DFT results

compound & space group & system & expt. & theory & volume [Å³ per atom] \\
\hline
cubic PdSnZr & No. 216 & +2% biaxial strain in the (111) plane & unstrained PdSnZr (F-43m): volume 21.05 Å³/atom (diffraction) & optB88-vdW & 22.4 \\
cubic AgAlSn & No. 216 & - & - & DFT (PBEsol) & 21.5 \\
ScPdCuSn & F-43m & - & - & r2SCAN+SOC & 16.9 \\
tetragonal AsLi2Se4Tl & No. 121 & - & - & r2SCAN meta-GGA & 25.7 \\
orthorhombic Ag2CuMg & No. 25 & - & - & r2SCAN meta-GGA & 16.1 \\
trigonal CSiSn & No. 164 & - & - & HSE06 hybrid DFT & 17.6 \\
SiTe2 & Ibam & +0.75% biaxial strain in the (001) plane & - & rVV10 & 35.1 \\
cubic PdSc2Zn & No. 225 & - & - & PET-MAD-S 1.6 (machine-learned potential) & 18.1 \\